First-principles data

Ga4AlSb5 (Imm2), +6.75% shear strain between [001] and [010] by GGA-PBEsol => lowest zone-centre optic mode frequency (negative when imaginary) 45.35 cm⁻¹
SnGeSi4 (I-4m2, No. 119) by r2SCAN meta-GGA (remark: without LO-TO splitting) => highest Γ-point phonon frequency 467 cm⁻¹
magnesium tin oxide MgSnO3 (P21/m, No. 11), +3% biaxial strain parallel to (001) by rVV10 => calculated band gap 1.30 eV; vs expt.: MgSnO3 (phase not stated): optical gap 3.38 eV (film, direct allowed, spray-deposited from 1:1 Mg:Sn solution, annealed at 500 C, Tauc plot)
K2NaAuO (P4/mmm) by GGA-PBEsol => isotropic shear modulus μ (Hill approximation) 14.92 GPa, Hill Young's modulus E_H 37.31 GPa, C11 50.79 GPa, C12 7.13 GPa, C13 12.76 GPa
Sr2Ni2Ru2Si3Ge (C2, No. 5), +0.75% biaxial strain parallel to (001) by PET-OMat-S (machine-learned potential) (remark: without LO-TO splitting) => highest Γ-point phonon frequency 401 cm⁻¹
lead tin sulfide Pb3SnS4 (P4/mmm, No. 123) by r2SCAN meta-GGA => lowest zone-centre optic mode frequency (negative when imaginary) -104.8 cm⁻¹
PtNiCuAl3 intermetallic (P3m1, No. 156) by GGA-PBEsol => atomic volume 13.0 Å^3/atom
niobium selenide NbSe (P63/mmc, No. 194), with the lattice vectors of NbS by DFT-LDA => mean density of states in a window of roughly ±0.2 eV centred on E_F 0.583 states/eV per atom, average electron speed at the Fermi level 5.704 10⁵ m/s
TiRu2NiAl2 intermetallic (Cmmm, No. 65) by HSE06 hybrid DFT => atomic volume 13.1 Å^3/atom
B2 ScRu (Pm-3m, No. 221) by DFT-LDA => atomic volume 15.4 Å^3/atom; vs expt.: volume 16.43 Å³/atom (diffraction)
Ba2Sr2Cu intermetallic (P4/mmm, No. 123) by PET-OMat-S (machine-learned potential) => formation energy 0.00 eV/atom
Zr2SnS5Se (P3m1, No. 156), under an applied pressure of 1 GPa by r²SCAN+D3(BJ) => lowest zone-centre optic mode frequency (negative when imaginary) 27.58 cm⁻¹
cesium calcium cadmium phosphide Cs2CaCdP2 (P-4m2, No. 115) by r2SCAN meta-GGA => atomic volume 31.9 Å^3/atom
AuGaSeS (C2) by r2SCAN meta-GGA => mean nearest-neighbour (NN) distance of selenium for a coordination number of 3 2.468 angstrom, mean nearest-neighbour (NN) distance of sulfur for a coordination number of 3 2.341 angstrom
lithium iridium selenide LiIrSe2 (P-3m1, No. 164) by GGA-PBEsol => calculated band gap 0.64 eV
AlB2-type ScB2 (P6/mmm) by GGA-PBEsol => atomic volume 9.8 Å^3/atom; vs expt.: volume 10.08 Å³/atom (diffraction)
TiSiO4 (I41/a, No. 88) by AM05 => atomic volume 8.8 Å^3/atom
lead germanide PbGe3 (C2/m, No. 12) by DFT-LDA => mean density of states in a window of roughly ±0.4 eV centred on E_F 0.167 states/eV per atom, isotropic shear modulus μ (Hill approximation) 34.65 GPa, Hill Young's modulus E_H 86.32 GPa, highest zone-center phonon frequency of the computed cell 272.8 cm⁻¹, polycrystalline Poisson's ratio ν (Hill average) 0.245, longitudinal acoustic velocity (polycrystalline average) 3.846 km s⁻¹
In2Ga2PSb3 (R3m, No. 160) by r2SCAN meta-GGA => mean density of states in a window of roughly ±0.2 eV centred on E_F 0.023 states/eV per atom
SrPbAlNbO6 (F-43m, No. 216) by GGA-PBEsol (remark: doubtful) => m_h* (harmonic average over directions) 0.932 m0
Zn3Ag intermetallic (Cmmm, No. 65) by PET-OMat-S (machine-learned potential) => formation energy -0.02 eV/atom; vs expt.: Zn3Ag (P63/mmc): formation enthalpy -21.8 kJ/mol (298 K)
SrAgIn2 intermetallic (R3m, No. 160) by WC => mean density of states in a window of roughly ±0.2 eV centred on E_F 0.395 states/eV per atom, average electron speed at the Fermi level 7.239 10⁵ m/s
CSi3 (Pmmn) by HSE06 hybrid DFT => lowest zone-centre optic mode frequency (negative when imaginary) 150.8 cm⁻¹
VPtGe (P21/m), +4.5% biaxial strain in the (100) plane, other dimensions held by r2SCAN meta-GGA => lowest zone-centre optic mode frequency (negative when imaginary) 67.72 cm⁻¹
silver aluminum sulfide AgAlS2 (P-4m2, No. 115) by DFT-LDA => static ε_r 8.2
CrMo3Ru2 intermetallic (R-3m, No. 166), +1.2% biaxial strain parallel to (11-20) by HISS => atomic volume 14.4 Å^3/atom
lanthanum scandium sulfide LaSc3S4 (Pm-3m, No. 221) by HSE06 hybrid DFT => lowest zone-centre optic mode frequency (negative when imaginary) 94.59 cm⁻¹
HfGa2 intermetallic (Cmcm, No. 63) by HSE06 hybrid DFT => mean density of states in a window of roughly ±0.2 eV centred on E_F 0.438 states/eV per atom
HfTi2S3Se2Te (Cm, No. 8) by r²SCAN+SOC (remark: doubtful: it includes the strain energy of another functional's geometry) => formation energy -1.42 eV/atom
Rb2PdF5 (P4/mmm) by r²SCAN+SOC => atomic volume 19.3 Å^3/atom
BeCdGe2P4 (I-4, No. 82) by PBEsol+D3 => m_e* 0.26 m0
SrCa3Rh intermetallic (Pm-3m, No. 221) by r2SCAN meta-GGA => formation energy -0.21 eV/atom